| Formula | Symmetry | Case | experiment | Functional | Remark | Result |
|---|---|---|---|---|---|---|
| RhCoNiAl3 | P3m1 | (11-20) surface, 6.1 Å film | - | optB88-vdW | - | E_vac − E_F 4.78 eV |
| Ca2 Co4 Ge3 P1 | P4mm, no. 99 | cobalt-site nickel (next to 2 Ge and 2 P), 25% Ni | - | rVV10 | - | density of states within about 0.4 eV of the Fermi energy 0.594 states/eV per atom; near-E_F spin polarization -5.34 %; net μ_spin per cell 1.071 μB; maximum spin magnetic moment on a single atom 0.745 μB |
| Mg2Al2Se3Te2 | P-3m1 | - | - | MACE-MPA-0+D3(BJ) (machine-learned potential) | without LO-TO splitting | top zone-centre optical mode 457 cm-1 |
| Cu2 Ga2 La1 Mg1 | P-3m1, no. 164 | - | - | DFT-PBEsol | - | density of states within about 0.2 eV of the Fermi energy 0.605 states/eV per atom; G_VRH 46.80 GPa; VRH-averaged elastic modulus E 118.4 GPa; C11 163.3 GPa; C12 61.91 GPa; C13 45.10 GPa |
| As2 Hf1 Mg1 Pt2 | I-42d, no. 122 | - | - | mBEEF | doubtful: it includes the strain energy of another functional's geometry | formation enthalpy -0.96 eV/atom |
| La3RhAg2In3 | P31m | - | - | DFT-PBEsol | - | density of states within about 0.4 eV of the Fermi energy 0.873 states/eV per atom |
| Mo1 Nb1 | Fd-3m, no. 227 | (110) surface plane, 9.0 Å film | - | DFT-r2SCAN | - | E_vac − E_F 4.43 eV |
| CdIn4P4S | R3m | Ge substituting for In (site 4 of 4), 1 in 16 | - | DFT-HSE06 | - | computed energy separation between the highest filled and lowest empty states 0.000 eV |
| La2Ir3CuP4 | P-4m2 | neutral Cu-on-La antisite, 30-atom cell, from the pure elements | - | DFT-r2SCAN | - | formation energy E_f 4.96 eV |
| WAl5 | P6322 | Co substituting for W, 25% Co | - | WC | - | density of states within about 0.4 eV of the Fermi energy 0.332 states/eV per atom |
| Mn4 Ni1 Pd3 | Fmmm, no. 69 | - | - | DFT-r2SCAN | - | density of states within about 0.4 eV of the Fermi energy 0.346 states/eV per atom; near-E_F spin polarization -22.00 %; maximum spin magnetic moment on a single atom 4.141 μB |
| Ag1 In1 P2 Se6 | P-31c, no. 163 | atomically thin sheet, 1 layer | - | mBEEF | - | conduction band minimum below the vacuum level 4.38 eV |
| Ge2SSe3 | Cm | As substituting for Se (site 3 of 3), 16.7% As | - | DD-RSH-CAM | - | computed maximum gap around the Fermi energy 1.791 eV; computed energy separation between the highest filled and lowest empty states 1.791 eV; net μ_spin per cell 1 μB; maximum spin magnetic moment on a single atom 0.452 μB |
| As4 Ga4 In1 Sb1 | Cm, no. 8 | - | - | DFT-HSE06 | - | a-axis lattice constant 13.75 Å; lattice constant b 4.141 Å; lattice constant c 10.15 Å; mass per unit volume 5.385 g/cm^3; nearest-neighbor distance averaged over all atoms 2.493 Å; cell angle beta (conventional cell) 119.6 degrees |
| Co3Cu | P4/mmm | (110) surface, 8.7 Å film | - | MS-B86bl | - | computed band gap 0.00 eV |
| Pd1 Te1 | R3m, no. 160 | tellurium-site bismuth, 16.7% Bi | - | DFT (LDA) | - | density of states within about 0.4 eV of the Fermi energy 0.411 states/eV per atom |
| MgTa2O6 | P42/mnm | - | band gap = 4.28 eV (absorption edge in optical transmission) | PBEsol0 | - | computed maximum gap around the Fermi energy 5.225 eV; computed energy separation between the highest filled and lowest empty states 5.225 eV |
| Pb1 Te2 | I4/mcm, no. 140 | tellurium-site phosphorus, 1 in 16 | - | rSCAN | - | density of states within about 0.4 eV of the Fermi energy 0.243 states/eV per atom |
| Mo2 Ta2 W3 | C2/m, no. 12 | neutral tungsten vacancy (8-fold site), 28-atom cell, from the pure elements | - | DFT-HSE06 | doubtful: it includes the strain energy of another functional's geometry | formation energy E_f 4.35 eV |
| Cu1 La2 Mg4 Pt1 | Amm2, no. 38 | copper-site manganese, 1 in 4 | - | optB88-vdW | doubtful: it includes the strain energy of another functional's geometry | substitution energy E_sub 1.44 eV |
| Cd2 Se3 Te1 Zn2 | Pm, no. 6 | neutral cadmium-on-tellurium antisite defect (next to 1 Cd and 3 Zn), 32-atom cell, from the pure elements | - | r2SCAN-L | doubtful: it includes the strain energy of another functional's geometry | formation energy E_f 3.02 eV |
| Ni4 Sc3 Y1 | R-3m, no. 166 | - | - | DFT-PBEsol | without LO-TO splitting | top zone-centre optical mode 267 cm-1 |
| Rh4 Sn3 Sr2 Zn1 | P-4m2, no. 115 | neutral tin vacancy (4-fold site), 30-atom cell, from the pure elements | - | DFT-PBEsol | - | formation energy E_f 2.60 eV |
| tetragonal YNbO4 | I41/a | Sb substituting for Y, 1 in 8 | - | DFT-HSE06 | doubtful: the cell's symmetry or starting geometry may have kept it from a lower structure | ⟨d⟩ from the doped site to its 8 NNs 2.383 Å |